Compound & Space group & Functional & Remark & Result & experiment \\
\hline
CuMgV2O6 & C2 & r2SCAN+U & the magnetic order is undecided & maximum atomic magnetic moment μ_max 0.80 Bohr magnetons; magnetisation μ_0M 0.11 T; energy of the lowest non-ferromagnetic order relative to the ferromagnetic state 0.0 meV per magnetic atom & - \\
Ag2CuPO4 & P-1 & r2SCAN+rVV10 & - & maximum atomic magnetic moment μ_max 0.68 Bohr magnetons; magnetisation μ_0M 0.00 T; magnitude of the spin polarization at the Fermi level 0.00 %; energy of the lowest non-ferromagnetic order relative to the ferromagnetic state -4 meV per magnetic atom & - \\
Sr15Ti6Tc4O35 & Immm & r²SCAN & - & maximum atomic magnetic moment μ_max 1.45 Bohr magnetons; magnetisation μ_0M 0.00 T; energy of the lowest non-ferromagnetic order relative to the ferromagnetic state -348 meV per magnetic atom & - \\
Mn-cordierite (Mn2Al4Si5O18) & - & r2SCAN+U & the magnetic order is undecided & maximum atomic magnetic moment μ_max 4.31 Bohr magnetons; magnetisation μ_0M 0.00 T; energy of the lowest non-ferromagnetic order relative to the ferromagnetic state -1 meV per magnetic atom & - \\
Cu2TiO3(SeO3) & P-1 & r2SCAN+rVV10 & - & maximum atomic magnetic moment μ_max 0.66 Bohr magnetons; magnetisation μ_0M 0.00 T; energy of the lowest non-ferromagnetic order relative to the ferromagnetic state -8 meV per magnetic atom & - \\
Fe20TiO32 & R32 & r2SCAN+U & - & maximum atomic magnetic moment μ_max 3.93 Bohr magnetons; magnetisation μ_0M 0.40 T; energy of the lowest non-ferromagnetic order relative to the ferromagnetic state -270 meV per magnetic atom & - \\
Co3Ga2Al2 & R-3m & r²SCAN & - & maximum atomic magnetic moment μ_max 0.93 Bohr magnetons; magnetisation μ_0M 0.00 T; magnitude of the spin polarization at the Fermi level 0.00 %; energy of the lowest non-ferromagnetic order relative to the ferromagnetic state -8 meV per magnetic atom & - \\
CaCrMoO4 & Pmmn & r2SCAN+U & - & maximum atomic magnetic moment μ_max 2.41 Bohr magnetons; magnetisation μ_0M 0.00 T; energy of the lowest non-ferromagnetic order relative to the ferromagnetic state -124 meV per magnetic atom & - \\
Ba2NiTe3O12 & R-3m & r2SCAN+U & the magnetic order is undecided & maximum atomic magnetic moment μ_max 1.71 Bohr magnetons; magnetisation μ_0M 0.00 T; energy of the lowest non-ferromagnetic order relative to the ferromagnetic state 0.0 meV per magnetic atom & - \\
Mn2Pd & Pmma & r²SCAN & - & maximum atomic magnetic moment μ_max 4.09 Bohr magnetons; magnetisation μ_0M 0.00 T; magnitude of the spin polarization at the Fermi level 0.00 %; energy of the lowest non-ferromagnetic order relative to the ferromagnetic state -169 meV per magnetic atom & - \\
Ca7Ru2O12 & R32 & HSE06 & - & maximum atomic magnetic moment μ_max 1.55 Bohr magnetons; magnetisation μ_0M 0.00 T; energy of the lowest non-ferromagnetic order relative to the ferromagnetic state -12 meV per magnetic atom & - \\
o-lithium manganese dioxide & - & r2SCAN+U & - & maximum atomic magnetic moment μ_max 3.27 Bohr magnetons; magnetisation μ_0M 0.00 T; energy of the lowest non-ferromagnetic order relative to the ferromagnetic state -93 meV per magnetic atom & ordered moment = 3.69 μB (for Mn, at 11 K, by neutron diffraction, on a powder) \\
BaZrO2 & P4mm & r²SCAN & - & maximum atomic magnetic moment μ_max 0.12 Bohr magnetons; magnetisation μ_0M 0.00 T; magnitude of the spin polarization at the Fermi level 6 % & - \\
ZnVN2 & Pna2_1 & r2SCANh & - & maximum atomic magnetic moment μ_max 0.84 Bohr magnetons; magnetisation μ_0M 0.25 T; energy of the lowest non-ferromagnetic order relative to the ferromagnetic state 22 meV per magnetic atom & - \\
Ba2AgNbO6 & Fm-3m & HSE06 & - & maximum atomic magnetic moment μ_max 0.81 Bohr magnetons; magnetisation μ_0M 0.00 T; energy of the lowest non-ferromagnetic order relative to the ferromagnetic state -119 meV per magnetic atom & - \\
Fe2AgGe & P-3 & r²SCAN & - & maximum atomic magnetic moment μ_max 2.96 Bohr magnetons; magnitude of the spin polarization at the Fermi level 8 % & - \\
Hf2NbO6 & P63/mmc & r²SCAN & the magnetic order is undecided & maximum atomic magnetic moment μ_max 0.56 Bohr magnetons; magnetisation μ_0M 0.10 T; magnitude of the spin polarization at the Fermi level 100 %; energy of the lowest non-ferromagnetic order relative to the ferromagnetic state 0.0 meV per magnetic atom & - \\
Fe2ZnAl3 & I4_122 & r²SCAN & - & maximum atomic magnetic moment μ_max 2.02 Bohr magnetons; magnetisation μ_0M 0.00 T; magnitude of the spin polarization at the Fermi level 0.00 %; energy of the lowest non-ferromagnetic order relative to the ferromagnetic state -46 meV per magnetic atom & - \\
Mn3Fe2Al3 & P63/mcm & r²SCAN & - & maximum atomic magnetic moment μ_max 3.46 Bohr magnetons; magnetisation μ_0M 1.50 T; magnitude of the spin polarization at the Fermi level 27 %; energy of the lowest non-ferromagnetic order relative to the ferromagnetic state 74 meV per magnetic atom & - \\
Zn2Ni2O5 & C2/m & r2SCAN+U & - & maximum atomic magnetic moment μ_max 1.13 Bohr magnetons; magnetisation μ_0M 0.26 T; magnitude of the spin polarization at the Fermi level 100 %; energy of the lowest non-ferromagnetic order relative to the ferromagnetic state 4 meV per magnetic atom & - \\
CuMgNiCoSe4 & P3m1 & r2SCAN+rVV10 & - & maximum atomic magnetic moment μ_max 2.18 Bohr magnetons; magnetisation μ_0M 0.19 T; magnitude of the spin polarization at the Fermi level 40 % & - \\
SrCuC & P-1 & r²SCAN & the magnetic order is undecided & maximum atomic magnetic moment μ_max 0.03 Bohr magnetons; magnetisation μ_0M 0.01 T; magnitude of the spin polarization at the Fermi level 0.00 % & - \\
Au2ScRuO6 & Pc & r²SCAN & - & maximum atomic magnetic moment μ_max 1.39 Bohr magnetons; magnetisation μ_0M 0.00 T; magnitude of the spin polarization at the Fermi level 33 %; energy of the lowest non-ferromagnetic order relative to the ferromagnetic state -117 meV per magnetic atom & - \\
CrHf4N3 & Pbcm & r²SCAN & - & maximum atomic magnetic moment μ_max 3.60 Bohr magnetons; magnetisation μ_0M 0.00 T; magnitude of the spin polarization at the Fermi level 0.00 %; energy of the lowest non-ferromagnetic order relative to the ferromagnetic state -93 meV per magnetic atom & - \\